DFT results

cubic AlLaO3 (Pm-3m) was studied in DFT-r2SCAN, where its effective mass of electrons equals 0.56 m_0.
RuFe2 (Fmmm, no. 69) was studied in DFT-PBE, where its lattice parameter along the a axis equals 2.870 Å, its b equals 4.275 Å, its lattice constant c equals 12.43 Å, its density equals 9.265 g/cc, its mean NN distance equals 2.478 Å and its average distance from Ru to its 14 nearest neighbors equals 2.739 Å.
Within PBE+D3(BJ), WMoSe2S2 (P-6m2, no. 187) (2/2 superlattice) is found to have a second-order elastic constant C33 of 66.32 GPa, a second-order elastic constant C44 of 22.49 GPa, a Γ-point frequency of the computational cell's topmost phonon branch of 455.2 cm-1 and a νH of 0.196.
Cs2HgPbF6 (P4/mmm, no. 123) (2/2 superlattice) was studied in DFT-PBE, where its E_form equals -2.26 eV atom⁻¹.
When SiSe2 (Ibam) is measured, the formation enthalpy is -180 kJ/mol (298 K, thermochemical tables). SiSe2 (I-42d, no. 122) was studied in revPBE (remark: doubtful: it includes the strain energy of another functional's geometry), where its E_form equals -0.39 eV atom⁻¹.
SnGe2 (Imma, no. 74) was studied in GFN1-xTB (tight binding), where its volume equals 26.7 Å3/atom.
PtPdTe2SeS (Pm, no. 6) (1/1 superlattice) was studied in optB88-vdW, where its average DOS within approximately ±0.4 eV of the Fermi level equals 0.360 states/eV per atom.
CoNiSi2Ge2 (P4mm, no. 99) (1/1 superlattice) was studied in DFT-PBE, where its density equals 6.205 g/cc, its mean NN distance equals 2.375 Å, its lattice parameter along the a axis equals 3.924 Å, its lattice constant c equals 5.545 Å, its average distance from Si to its 4 nearest neighbors equals 2.340 Å and its average distance from Ge to its 4 nearest neighbors equals 2.468 Å.
Within DFT-r2SCAN, SrPdPt (Imma, no. 74) (1/1 superlattice) is found to have a volume of 20.1 Å3/atom.
Within PET-OMat-S (machine-learned potential), a two-dimensional structure of ordered PtS0.5Te0.5 (remark: doubtful: it includes the strain energy of another functional's geometry) is found to have an E_form of -0.24 eV atom⁻¹.
Within MACE-MPA-0 (machine-learned potential), InGaAl2N4 (P3m1) (2 + 2 superlattice) is found to have a volume of 12.2 Å3/atom.
Ti4CN3 (Cmmm) was studied in DFT-PBEsol, where its volume equals 9.4 Å3/atom.
Cd4S2TeSe (I-42m, no. 121) was studied in DFT-PBE, where its effective mass of electrons equals 0.07 m_0.
A two-dimensional structure of BiSbSeTe2 (2L, θ = 180°, Te atop Sb) was studied in DFT (LDA) (remark: doubtful), where its VBM depth below vacuum equals 5.21 eV.
Within HSE06@PBE, a two-dimensional structure of InGaSeTe (parallel bilayer, Se-on-Te stacking) (remark: doubtful) is found to have an electron affinity of 3.44 eV.
Within LDA (VWN), a two-dimensional structure of GeC (parallel bilayer, C-on-Ge stacking) is found to have a calculated minimum vertical band gap of 1.582 eV.
Within HSE06@PBE, Mg3SSe2 (I-4m2, no. 119) is found to have a calculated VBM–CBM gap of 3.73 eV.
PtPdTe2Se2 (P2/m, no. 10) (1/1 superlattice) was studied in DFT-PBEsol, where its density equals 8.989 g/cc, its mean NN distance equals 2.571 Å, its lattice parameter along the a axis equals 5.007 Å, its b equals 3.911 Å, its lattice constant c equals 6.747 Å and its angle β between the conventional lattice vectors a and c equals 91.95 deg.
Within PBE+D3(BJ), a two-dimensional structure of ordered In0.5Ga0.5S (2L, θ = 180°, S atop Ga) (remark: doubtful) is found to have a VBM depth below vacuum of 5.69 eV.
Within rev-vdW-DF2, a two-dimensional structure of MoSSe (2L, θ = 180°, S atop Se) (remark: doubtful) is found to have an electron affinity of 3.87 eV.
Within rev-vdW-DF2, Be4IBr6Cl (Pm, no. 6) (2/2 superlattice) is found to have an E_form of -1.24 eV atom⁻¹.
Ti2TaVMo2 (Imm2) (1 + 1 superlattice) was studied in DFT-PBE, where its volume equals 16.6 Å3/atom.
Within DFT-PBEsol, paraelectric LiTaO3 is found to have a hole conductivity effective mass (directional harmonic mean) of 1.698 m_0.
Within DFT-PBE, PdPtCd4Zn2 (Pmm2) (1 + 1 superlattice) is found to have an average distance from Pd to its 12 nearest neighbors of 2.918 Å.
In experiments on AgGaSeS (alloy, I-42d), the band gap is 2.33 eV (nanostructure, UV-vis absorption edge extrapolation). Within HSE06@PBE, AgGaSeS (P-4, no. 81) (2/2 superlattice) is found to have a calculated VBM–CBM gap of 1.66 eV.
A two-dimensional structure of GaSe was studied in LAK, where its electron affinity equals 3.28 eV.
Within DFT-r2SCAN, HfZr2MoC2N2 (Cm, no. 8) (1/1 superlattice) is found to have an average distance from N to its 6 nearest neighbors of 2.323 Å and an average distance from C to its 6 nearest neighbors of 2.309 Å.
cubic CsPbF3 was studied in DFT-PBEsol, where its E_form equals -2.51 eV atom⁻¹.
Within DFT-PBE, FeCo2Ni (P4/mmm, no. 123) is found to have an average DOS within approximately ±0.4 eV of the Fermi level of 0.907 states/eV per atom, an electron spin polarization in an energy window around EF of -53.41 % and a maximum local spin moment of 2.648 μB.
Within DFT-PBEsol, a sheet of GeBi2Te4 (remark: doubtful) is found to have an electron affinity of 4.32 eV.
Within vdW-DF-cx, MoVSe4 (P-6m2, no. 187) (remark: doubtful: it includes the strain energy of another functional's geometry) is found to have an E_form of -0.70 eV atom⁻¹.
Within GFN1-xTB (tight binding), SnSi2Ge3 (Imm2) is found to have a volume of 24.4 Å3/atom.